Simulation summary

compound & symmetry & case & method & remark & result & experiment \\
\hline
Co3Zn3As2 & Pmm2 & - & DFT-PBEsol & - & density of states within about 0.2 eV of the Fermi level 0.601 states/eV per atom & - \\
VMoSeTe3 & P-3m1, No. 164 & - & rev-vdW-DF2 & - & net magnetic moment 0.14 μB/atom & - \\
Nb3VC2N2 & Cm, No. 8 & - & LAK & - & density of states within about 0.2 eV of the Fermi level 0.523 states/eV per atom & - \\
Eu6Pt13Ga4 & Im-3m, No. 229 & - & PBE+U & - & lattice constant a 9.748 Å & - \\
sphalerite zinc telluride & - & - & r²SCAN+D4 & without LO-TO splitting & highest zone-center phonon frequency 181 cm-1 & highest zone-centre phonon = 177 cm⁻¹ (zinc blende, single crystal, 300 K, off-resonance Raman) \\
clinopyroxene magnesium metagermanate & C2/c, No. 15 & +1.2% uniaxial strain along [001] & PET-MAD-S 1.6 (machine-learned potential) & - & energy relative to the unstrained cell 1.052 meV/atom; uniaxial stress, positive in tension 2.610 GPa & - \\
AlB5N6 & Amm2 & - & r²SCAN+D3(BJ) & doubtful: it includes the strain energy of another functional's geometry & formation energy -1.16 eV/atom & - \\
Fe2PtPdNi2 & P2/m & +0.75% shear strain between [001] and [010] & DFT-PBE & - & net magnetic moment 1.28 μB/atom & - \\
ordered Mo0.25W0.75Se1.5Te0.5 & - & 2D sheet, -1% uniaxial strain in its plane, at right angles to a shortest lattice vector & DFT-PBE & - & energy relative to the unstrained cell 1.092 meV/atom; uniaxial stress, positive in tension -1.067 N/m & - \\
α-molybdenum(IV) telluride & - & +1.5% uniaxial strain along [11-20] & GW (G0W0@PBEsol) & - & theoretical band gap 0.99 eV & unstrained MoTe2 (2H, P63/mmc): band gap = 1.0 eV \\
Sc8InGaAl2N12 & P-1, No. 2 & - & DFT-r2SCAN & - & volume 10.8 Å³/atom & - \\
beta-carborundum & - & - & SevenNet-0 (machine-learned potential) & - & volume 10.5 Å³/atom & volume = 10.35 Å³/atom (diffraction) \\
PtNiGeSi & P4mm & +4.5% biaxial strain in the (010) plane, other dimensions held & PET-OMat-S (machine-learned potential) & - & energy relative to the unstrained cell 51.70 meV/atom; mean in-plane stress, positive in tension 11.41 GPa & - \\
Sr2InSbN4 & C2/m, No. 12 & - & PET-MAD-S 1.6+D3(BJ) (machine-learned potential) & - & volume 14.3 Å³/atom & - \\
SrBiO2I & Cmcm, No. 63 & -1.5% uniaxial strain along [100], other dimensions held & PET-OMAD-S (machine-learned potential) & - & lowest optical phonon at the zone centre (negative if imaginary) 45.80 cm⁻¹ & - \\
rubidium aluminate (RbAlO2) & Fd-3m, No. 227 & - & DFT-PBE & - & volume 16.8 Å³/atom & volume = 15.47 Å³/atom (diffraction) \\